First-principles data

| crystal | space group | case | theory | remark | result | measured |
|---|---|---|---|---|---|---|
| PdAsS | P2$_{1}$3 | - | LDA | - | volume 17.0 A^3/atom | volume 17.56 Å³/atom (diffraction) |
| zinc-blende AlP | - | uniaxial [001] strain of +1% | PBE | - | directional harmonic mean hole mass ⟨1/m$_{h}$*⟩⁻¹ 0.346 m_e; strain energy E$_{s}$ 0.549 meV per atom; axial stress under uniaxial loading (tensile positive) 0.872 GPa | - |
| RbW$_{3}$ | Fm$\bar{3}$m | - | PET-OMAD-S (machine-learned potential) | - | volume 17.7 A^3/atom | - |
| In$_{4}$P$_{3}$N | P$\bar{4}$3m | - | PBEsol | doubtful | N(E) within ~0.4 eV of E$_{F}$ 0.062 states/eV per atom | - |
| A15 Nb$_{3}$Sb | - | - | PBEsol | - | a-axis length 5.236 angstrom; ρ 9.267 g/cm^3; average nearest-neighbor distance 2.695 angstrom | a = 5.264 Å (β-W), density 8.83 g/cm³ (β-W) |
| zinc-blende InP | F$\bar{4}$3m | - | LDA | - | volume 24.7 A^3/atom | volume 25.03 Å³/atom (diffraction) |
| PtRhCu6 | P-6m2 | - | PBEsol | - | lowest Γ-point phonon frequency excluding acoustic modes (imaginary reported as negative) 70.62 1/cm; phonon-limited basal-plane resistivity at 300 K 8.712 μΩ-cm; ρ$_{ph}$(300 K) along c 10.08 μΩ-cm; electron-phonon mass enhancement parameter λ 0.158; electron mean free path (EMFP) at 300 K 13.62 nm | - |
| SrAlGeH | P3m1 | (0001)-plane biaxial strain: -1% | PBEsol | - | polycrystalline P-wave velocity 5.189 km/s; speed of sound (shear waves, polycrystal) 3.202 km/s; Debye temperature (elastic) 397.6 K | - |